First-principles data

In₃Ga₂P₂As₃ (space group R3m, No. 160), (0001)-plane biaxial strain: +1%, cell clamped out of plane / r2SCAN+rVV10 / energy relative to the unstrained cell: 2.456 meV/atom / mean in-plane stress, positive in tension: 1.552 GPa
WGeSi (space group Cm, No. 8) / PBEsol / volume: 14 Å³/atom
AlWN2 (space group P-3m1) / PBEsol / bulk modulus: 328 GPa
In₂PBr, 2D form, biaxially strained in plane by +1.2% / PBEsol (remark: doubtful: the k-points may have missed a band edge, or a crossing of bands) / theoretical band gap: 0.2 eV
Ru₂CSi (space group P2₁, No. 4) / PBEsol / density of states within about 0.2 eV of the Fermi level: 0.334 states/eV per atom
Mo2Pt (space group R32) / r2SCAN+rVV10 / density of states within about 0.2 eV of the Fermi level: 0.766 states/eV per atom
CdZn₂HgSe₂Te₂ (space group Cmm2, No. 35) / r2SCAN / longest distance from Cd to its first shell of neighbours: 2.810 Å
HfSnGe₃SiN₈ (space group Pm, No. 6) / PBEsol / theoretical smallest direct gap: 1.393 eV
W₃MoGeSi₇ (space group Pmm2, No. 25) / LDA / density of states within about 0.4 eV of the Fermi level: 0.144 states/eV per atom
ordered Mg₀.₅Zn₀.₅Te (space group P3m1, No. 156) / PBEsol (remark: doubtful) / static permittivity: 10
ordered Ge₀.₉Si₀.₁ (space group R3m, No. 160), ε_biax = -3.6% in the (0001) plane / Tersoff (force field) / volume: 21 Å³/atom
ordered Mg₀.₅Zn₀.₅O (space group P4/mmm, No. 123), -2.4% [110] uniaxial strain / vdW-DF-cx / theoretical band gap: 1.7 eV; vs lab value: Mg0.5Zn0.5O (alloy, P63mc): band gap = 4.5 eV (film)